Simulation summary

* Al3NPAs (space group Imm2), (010) surface, 7.4 Å film: GGA-PBEsol surface energy 0.81 J/m2
* InGaSe2 (space group P3m1): PBE0@PBE computed band gap 1.81 eV
* Ga3AlO6 (space group R3), neutral Al_{Ga} center (site 1 of 3), 40-atom cell, from the pure elements: DFT-LDA (remark: doubtful: it includes the strain energy of another functional's geometry) defect formation energy -2.82 eV
* AlF3 (space group R-3m): WC volume 11.9 Å³/atom; vs experiment: AlF3 (R-3c): volume = 10.90 Å³/atom (diffraction)
* TaCu (space group R-3m): ADP (force field) (remark: doubtful: it relaxed to a cell whose proportions differ from the given one's by over 8%) volume 16.0 Å³/atom
* NiCu5 (space group C2/m): r²SCAN lattice constant a 4.355 Å, lattice constant b 7.554 Å, lattice constant c 4.350 Å, density 9.252 g/cm³, mean distance to the nearest neighbour 2.506 Å, β of the conventional cell 109.2 °
* Li2TiSiO5 (space group P4/nmm): MACE-MPA-0 (machine-learned potential) volume 10.5 Å³/atom
* Nb4CoSi (space group P4/mcc): r²SCAN volume 15.9 Å³/atom
* Pb5S4Te (space group R-3m): optB86b-vdW computed smallest direct gap 0.546 eV
* 1T-TaS2 (space group P-3m1), Br substituting for S, 1 in 18: PET-OMat-S (machine-learned potential) (remark: doubtful: it includes the strain energy of another functional's geometry) substitution energy -0.19 eV
* GaBN2 (space group R3m): GGA-PBEsol volume 8.6 Å³/atom
* Ag2Nb4O11 (space group R3c), N_{O} center (site 5 of 5), 1 in 22: GGA-PBEsol substitution energy 4.72 eV
* Gd4LuSc3O12 (space group P-1): GGA-PBE volume 13.1 Å³/atom
* α-quartz GeO2 (space group P3221), (0001) surface, 9.5 Å film: GGA-PBEsol surface energy 0.63 J/m2
* TiCuAl (space group P3m1), neutral Cu_{Ti} center, 27-atom cell: DFT-LDA (remark: doubtful) net spin moment of the cell 0.000 μB, largest spin moment on one atom 0.000 μB
* Y2BiSbO7 (space group Imma): HSE06@PBE computed band gap 3.88 eV
* SnGeSi4 (space group P3m1): GGA-PBE energy of formation 0.10 eV/atom
* ThAl3 (space group P6_3/mmc), neutral V_{Al} center, 24-atom cell, Th-rich: GGA-PBEsol defect formation energy 1.04 eV
* C14 ZrAl2: WC density of states within about 0.4 eV of the Fermi level 0.376 states/eV per atom
* PbS (space group P63mc), (10-10) surface, 14.2 Å film: DFT-LDA (remark: doubtful: it includes the strain energy of another functional's geometry) surface energy 0.46 J/m2
* VWGe2Si2 (space group Amm2), neutral vanadium antisite on the W site, 36-atom cell: GGA-PBE density of states within about 0.4 eV of the Fermi level 0.370 states/eV per atom
* Cu2ZnSiSe4 (space group I-4), Bi_{Si} center, 1 in 4: r²SCAN (remark: doubtful: it includes the strain energy of another functional's geometry) substitution energy 1.54 eV
* AlGa3N4 (space group Cm): GGA-PBE energy of formation -0.69 eV/atom
* GaAlN2 (space group Cm), (010) facet, 4.8 Å film: r²SCAN ionization energy 5.69 eV